First-principles data

As1 Hf4 Ir2 Pd2 Sb1 Sn2 [R3m, No. 160] | r²SCAN | shear modulus: 68 GPa | Young's modulus E: 176 GPa
Cu13 Nb9 O36 Ta3 [P1, No. 1] | r²SCAN (remark: the magnetic order is undecided) | magnetic moment: 0.00 μB/atom
germanium disulfide [P21/c, No. 14] | HSE | mean atomic volume: 31.2 Å^3/atom [observed: GeS2 (I-42d): volume = 22.88 Å³/atom (diffraction)]
Al1 C7 N1 Si7 [Pmn21, No. 31] | r2SCAN+rVV10 | magnetic moment: 0.00 μB/atom
Ir2ZnAl [Fm-3m], (110) surface, slab: large | r²SCAN | r²SCAN ΔE_ads(F): -0.73 eV
Ag7 Bi8 Br48 Cs16 Rh1 [I4/m, No. 87] | HSEsol | calculated band gap including spin-orbit coupling: 1.46 eV | calculated density: 5.06 g cm⁻³ | energy relative to the most stable decomposition products: 14 meV/atom
Si2 Y3 [R-3, No. 148], compare: mixture | RPBE | electronic band gap from the Hammer–Hansen–Nørskov (RPBE) functional: 0.00 eV
Al1 Ca1 La1 [P63/mmc, No. 194] | r²SCAN | mean atomic volume: 30.2 Å^3/atom
Ga16 In7 N24 Sb1 [Pm, No. 6] | HSE | formation energy: -0.27 eV atom⁻¹
δ-TaN [Fm-3m] | r²SCAN | calculated electronic band gap: 0.00 eV [observed: band gap = 0 eV (NaCl type, a metal, no gap)]
LuCdAsSe [P63mc] | DD-r2SCANH with spin-orbit coupling | DD-r2SCANH minimum direct gap minus fundamental gap: 0.39 eV
Bi7 I1 La7 O32 Y1 [P1, No. 1], element: Bi | r2SCAN, with a core hole | mean EB(Bi 4f7/2) with the core hole included: 157.37 eV | range of Bi 4f7/2 core-level binding energies across sites: 0.40 eV
Ag2 Al4 Bi1 Cu1 O12 [Immm, No. 71], neutral oxygen vacancy defect | r²SCAN | change in net spin moment caused by a single vacancy: 2 Bohr magnetons
Cu2 Ge1 S1 Se2 [Imm2, No. 44], (112) surface plane | r²SCAN | surface formation energy: 0.41 J m⁻²
PbSc2S4 [Pnma] | r²SCAN | bulk modulus B0: 74 GPa
perite (PbBiO2Cl), (010) surface plane | r²SCAN | surface formation energy: 0.31 J m⁻²
As4 Cu8 Li2 Mg2 S13 [I222, No. 23] | r²SCAN | shear modulus: 21 GPa | Young's modulus E: 56 GPa
Ag1 C2 O6 Sc1 [P63/m, No. 176] | r²SCAN | mean atomic volume: 11.6 Å^3/atom
Hf1 K1 N4 Ti2 [P21/m, No. 11] | r²SCAN | calculated density: 6.42 g cm⁻³ | energy relative to the most stable decomposition products: 60 meV/atom | energy of cohesion: 6.03 eV atom⁻¹ | electronic density of states at the Fermi level N(EF): 0.27 per eV per atom
Cu1 Ga3 O16 V4 [P2/m, No. 10] | r2SCAN+U | max. atomic moment: 1.02 Bohr magnetons | magnetisation μ0M: 0.00 T | energy of the lowest non-ferromagnetic order relative to the ferromagnetic state: -10 meV per magnetic atom
Ga1 Lu1 O4 Zn1 [P2/m, No. 10] | r²SCAN | formation energy: -2.58 eV atom⁻¹
Al1 Fe1 Ir3 Li1 [P3m1, No. 156], (11-20) surface plane | r²SCAN | WF: 4.74 eV
Ni2VSb [Cmcm] | r²SCAN | magnetic moment: 0.00 μB/atom
Al6 Os4 Si1 Zn1 [P21, No. 4], (111) surface plane | r²SCAN (remark: may be polar) | surface formation energy: 2.24 J m⁻²